First-principles data

Crystal	Space group	Method	Remark	Result	experimental value
Rb1 S2 Y1	P6_3/mmc	TASK	-	computed lowest direct bandgap 4.399 eV	-
As1 Ga1 Se4	P-42c	rVV10	-	computed lowest direct bandgap 0.740 eV	-
Ca2CdWO6	R3	DFT-LDA	-	computed Eg 3.20 eV	-
bismuth oxide	R-3c	DFT (PBEsol)	-	V/N 15.9 Å³ per atom	Bi2O3 (P-421c): volume = 16.91 Å³/atom (diffraction)
TiTaNbC3	P4mm	r2SCAN+rVV10	-	N(E) within ~0.4 eV of EF 0.304 states/eV per atom	-
Bi4 K3 Mg4 Rb1	I4mm	DFT (PBEsol)	doubtful	reciprocal of the direction-averaged inverse hole effective mass 0.433 m_e	-
C1 Mo1 Ti1	P31m	HSE06 hybrid DFT	doubtful: it includes the strain energy of another functional's geometry	formation energy per atom -0.58 eV per atom	-
Mo1 Re1 Si1	P-62m	HSE06 hybrid DFT	-	computed Eg 0.00 eV	-